First-principles data

HSE gives rhombohedral Li2ThTe3 (space group R-3) a theoretical band gap of 1.99 eV.
HSE gives LiSrVS4 (space group I-4) a theoretical band gap of 1.65 eV.
r²SCAN gives triclinic La2AsO2 (space group P-1) a theoretical band gap of 0.66 eV.
r²SCAN gives Sr2LuTaO6 (space group C2/m) a theoretical band gap of 4.13 eV.
HSE gives trigonal LiGaP2S6 (space group P312) a theoretical band gap of 2.46 eV.
GW (G₀W₀@r²SCAN) gives monoclinic Na2(NO3)I (space group P2/c) a theoretical band gap of 5.92 eV.
r²SCAN predicts that SrAl2Si2 (space group P-3m1) has a theoretical band gap of 0.00 eV.
HSE predicts that tetragonal KLiTe (space group P4/nmm) has a theoretical band gap of 3.36 eV.
HSE gives rhombohedral Tl2AgI3 (space group R-3) a theoretical band gap of 3.08 eV.
r²SCAN gives monoclinic GaAlS3 (space group Cc) a theoretical band gap of 2.82 eV.
HSE predicts that rhombohedral TaReO6 (space group R3) has a theoretical band gap of 2.73 eV.
r²SCAN predicts that hexagonal Sr3BN3 (space group P63/m) has a theoretical band gap of 0.91 eV.
HSE predicts that trigonal BiCdSbO6 (space group P312) has a theoretical band gap of 2.21 eV.
HSE predicts that orthorhombic Sn2OSe (space group Pnma) has a theoretical band gap of 1.31 eV.
Experiment gives La2O3 (P-3m1) a band gap of 5.5 eV (optical edge). HSE predicts that A-lanthanum oxide has a theoretical band gap of 5.29 eV.
r²SCAN predicts that Ba3In2O5Cl2 (space group I4/mmm) has a theoretical band gap of 2.18 eV.